Calculated properties

AgNaO in No. 123 / revPBE (remark: doubtful) / density of states within about 0.2 eV of the Fermi energy 0.081 states/eV per atom
InSbSe2Te, 2D sheet / PBEsol / harmonic mean of the directional hole effective masses 0.334 mₑ
TiV2NbO8 in No. 6, +1.5% uniaxial strain along [001] / PBEsol / distance from niobium to the furthest atom in its first coordination sphere 1.990 Å / avg. transverse strain ε_T -0.582 %
LuNbO4 in No. 4 / PBEsol / mean atomic volume 11.5 A^3/atom
CoAgGa in No. 156, spins alternating (10-11) planes / PBE / mass per unit volume 8.829 g/cm^3 / average nearest-neighbor distance 2.549 Å
vacancy-ordered double perovskite Cs2PtI6 / PBE0 / calculated smallest direct gap 1.934 eV; vs measured: band gap = 1.3 eV (powder, experimental gap)
WGeO4 in No. 52, +1% biaxial strain in the (010) plane / WC / calculated smallest direct gap 1.380 eV
Co2RuSi6 in No. 164 / MACE-MPA-0 (machine-learned potential) / polycrystalline shear modulus in the Voigt-Reuss-Hill approximation 34.55 GPa / Young's modulus (Voigt–Reuss–Hill average) 97.19 GPa / elastic constant C11 229.8 GPa / elastic constant C12 141.2 GPa / elastic constant C13 142.9 GPa / elastic constant C33 246.8 GPa
Bi2RuAlO6 in No. 148 / PET-OMat-S (machine-learned potential) / bulk modulus 131 GPa
cubic La2O3 in Ia-3 / r2SCAN / calculated smallest direct gap 4.061 eV; vs measured: La2O3 (C-form, Ia-3): optical gap = 5.6 eV (film, onset of strong absorption, UV absorption edge)
ordered MoS0.25Se1.75 in No. 6, -1.2% uniaxial strain along [100] / rev-vdW-DF2 / harmonic mean of the directional hole effective masses 0.990 mₑ / E_strained − E_unstrained 1.553 meV/atom / uniaxial tensile stress (negative in compression) -2.010 GPa
TaCrC2 in No. 166 / LDA / net magnetization 0.17 Bohr magnetons per atom
TaW2Mo2C5 in No. 156, +4.5% shear strain between [0001] and [1-100] / r2SCAN / density of states within about 0.4 eV of the Fermi energy 0.278 states/eV per atom / E_strained − E_unstrained 15.99 meV/atom / shear stress 10.60 GPa
SnO, 2D sheet, +1% uniaxial strain along a shortest lattice vector / PBEsol / calculated smallest direct gap 3.204 eV
Ta2WRu9 in No. 123, +1% biaxial strain in the (001) plane, other dimensions held / PBEsol / average nearest-neighbor distance 2.713 Å / minimum first-shell distance around W 2.696 Å / distance from tungsten to the furthest atom in its first coordination sphere 2.741 Å
ScTaO4 in Cmmm, -2.4% biaxial strain in the (001) plane / PBE0 / calculated smallest direct gap 4.886 eV
MnFe3 in No. 187 / PBEsol / mean atomic volume 9.9 A^3/atom
Mg3As2 in No. 224 / LDA / calculated energy gap 0.45 eV; vs measured: Mg3As2 (cubic, Ia-3): band gap = 2.6 eV
K2Na3NiO4 in No. 31 / PBE+U / a-axis lattice constant 7.618 Å / lattice parameter b 7.238 Å / unit-cell parameter c 5.949 Å
FePd6Au in No. 123 / EAM (force field) / mean atomic volume 14.6 A^3/atom
Ti2Mo3Ni in No. 156, at 10 GPa / PBEsol / density of states within about 0.2 eV of the Fermi energy 1.099 states/eV per atom
K3ZnCl5 in No. 140 / PBEsol / effective mass of electrons 0.44 mₑ
InB4P5 in No. 8 / PBE+D3(BJ) / enthalpy of formation -0.20 eV/atom
B1 ScN, +1.5% biaxial strain in the (001) plane / SevenNet-0 (machine-learned potential) / frequency of the lowest Γ-point optical mode (negative values denote imaginary frequencies) 190.8 cm^-1
rutile-type FeF2 / rSCAN / maximum atom-resolved spin moment 3.427 μB; vs measured: ordered moment = 4.05 μB (rutile, powder, for Fe, neutron diffraction)
SrSnO3 in No. 186 / MACE-MPA-0 (machine-learned potential) / mean atomic volume 17.3 A^3/atom; vs measured: SrSnO3 (Pnma): volume = 13.13 Å³/atom (diffraction)
CoNi2WO6 in R3 / HSE03 / maximum atom-resolved spin moment 2.665 μB
Mg2ZrTiO6 in No. 123 / PBEsol / enthalpy of formation -2.58 eV/atom
Ge3STe2 in No. 139 / PBEsol / mass per unit volume 5.918 g/cm^3 / average nearest-neighbor distance 2.757 Å / a-axis lattice constant 4.068 Å / mean first-shell distance ⟨R⟩ for the Ge site 2.819 Å
ordered Mg0.5Zn0.5O in No. 115, +4.5% shear strain between [100] and [001] / PBE (remark: without LO-TO splitting) / highest Γ-point phonon frequency 522 cm^-1
ordered Sn0.25Si0.75O2 in No. 12, on the lattice of GeSi3O8 / PBE / effective mass of electrons 0.41 mₑ
CuFe in No. 187, -2% biaxial strain in the (10-10) plane / MACE-MPA-0 (machine-learned potential) / mean atomic volume 11.7 A^3/atom